First-principles data

We ran PET-OMAD-S+D3(BJ) (machine-learned potential) on Cd1 Li2 S4 Si1 (I$\bar{4}$) and found that its K$_0$ is 47 GPa.
We ran r2SCAN+SOC on Ru5 Ta1 Ti4 (P4/mmm) (remark: doubtful: it includes the strain energy of another functional's geometry) and found that its ΔE$_f$ is -0.76 eV/atom.
We ran HSE12 on Al3 Co1 Ni2 Zr3 (10$\bar{1}$0) (P$\bar{6}$2m) (17.6 Å film) (remark: doubtful: it includes the strain energy of another functional's geometry) and found that its surface energy is 2.21 J m-2.
When neutral $\mathrm{V_{O}}$ in Co1 K5 O2 Se1 (P4/mmm) (36-atom cell) is calculated with GGA-PBEsol, the total spin moment per cell is 8 Bohr magnetons and the highest spin moment of any atom is 1.656 Bohr magnetons.
When a neutral Hf interstitial in Hf2ZrTiO8 (P-42m) (24-atom cell) is calculated with r²SCAN, the maximum host-atom displacement is 2.423 Å.
When $\mathrm{Si_{Al}}$ in Al2 Ni1 Sr1 (Cmcm) (1 in 16) is calculated with r²SCAN, the electronic density of states near the Fermi level (within about 0.4 eV) is 0.474 states/eV per atom.
We ran r²SCAN on YbCoIn5 (P4/mmm) and found that its unit-cell parameter a is 4.537 Å and its unit-cell parameter c is 7.449 Å. When it is measured, a = 4.559, c = 7.433 Å (diffraction).
We ran r2SCAN+D3(BJ)+SOC on As1 Fr1 Li2 (Pmmn) and found that its volume per atom is 26.8 A^3/atom.